Computed values

DFT (PBE) predicts that antifluorite Li₂O has a magnetic moment of 0.00 Bohr magnetons per atom. HSE06 hybrid DFT predicts that Ag₃NaO₂ [Ibam] has a calculated energy gap of 1.78 eV. r2SCAN meta-GGA gives W3Re4B3 [P63mc] an E_form of -0.25 eV atom⁻¹. r2SCAN meta-GGA predicts that Cs4P2O7 [R3m] has an average volume per atom of 22.2 Å^3/atom. r2SCAN+rVV10 gives As₂Be₂O₇ [Pm] a calculated energy gap of 1.69 eV. r2SCAN+U+rVV10 predicts that Cl₄MnSn [Fdd2] has a maximum altermagnetic spin splitting of 0.14 eV, a mean altermagnetic spin-splitting energy ⟨ΔE⟩ of 0.032 eV and an energy by which the lowest altermagnetic ordering is favored over its best non-AM competitor of 2.9 meV per magnetic atom. r2SCAN meta-GGA gives AlMnRu [P3m1] an E_form of -0.51 eV atom⁻¹. r2SCAN meta-GGA gives Si [Im3̄m] an E_form of 0.27 eV atom⁻¹. r2SCAN meta-GGA predicts that Bi₃Cd₃La [P6₃/mmc] has an E_form of -0.34 eV atom⁻¹. r2SCAN+rVV10 gives BaO₄Sb₂ [Pbcn] a calculated energy gap of 2.23 eV. DFT (PBE) gives EuIn2 [Cmmm] an E_form of -0.41 eV atom⁻¹. r2SCAN meta-GGA predicts that O₁₂Os₂Sr₃Tc₂ [Cm] has a ρ of 7.17 g/cm^3, a cohesive energy per atom of 5.62 eV atom⁻¹ and an electronic DOS g(EF) of 0.045 per eV per atom. In the lab, CuK2Se4V (Fddd) shows a volume of 27.39 Å³/atom (293 K, diffraction). r2SCAN+rVV10 gives CuK₂Se₄V [Fddd] an average volume per atom of 26.7 Å^3/atom. r2SCAN meta-GGA gives AgPd₂Zn [P4/mmm] a magnetic moment of 0.00 Bohr magnetons per atom. r2SCAN meta-GGA gives B₄Cu₂Li₇Rh₅ [Cmmm] an E_form of -0.34 eV atom⁻¹. r2SCAN meta-GGA predicts that BaCuS₃Sc [Cmcm] has a S release energy relative to solid S of 1.68 eV per S atom and a first-stage gravimetric sulfur release capacity of 4.7 %. DFT (PBE) predicts that LaGaN2 [P21/c] has an average volume per atom of 15.5 Å^3/atom. HSE06 hybrid DFT predicts that BiFO₄S [C222₁] has a calculated smallest valence-to-conduction band separation at the same k-point of 5.02 eV, a ρ of 5.02 g/cm^3 and a decomposition energy ΔEd (compound minus competing phases) of 37 meV atom⁻¹. DFT (PBE) predicts that NaScSe₂ [R3̄m] has an average volume per atom of 23.4 Å^3/atom. RPBE against the same mixture gives Li₇Rh [Pmna] (compare: mixture) a RPBE energy relative to the mixture of competing phases of 18 meV atom⁻¹. r2SCAN meta-GGA predicts that Co₂ScZn [Fm3̄m] has a ρ of 7.05 g/cm^3, a cohesive energy per atom of 3.82 eV atom⁻¹ and an electronic DOS g(EF) of 0.608 per eV per atom. DFT (PBE) gives VSbO4 [I41md] an average volume per atom of 11.4 Å^3/atom. r2SCAN+D4 predicts that PH2Cl [Pnma] has a ρ of 1.67 g/cm^3 and a decomposition energy ΔEd (compound minus competing phases) of 98 meV atom⁻¹. DFT (PBE) gives BaAuIn2 [Cmcm] an average volume per atom of 29.4 Å^3/atom.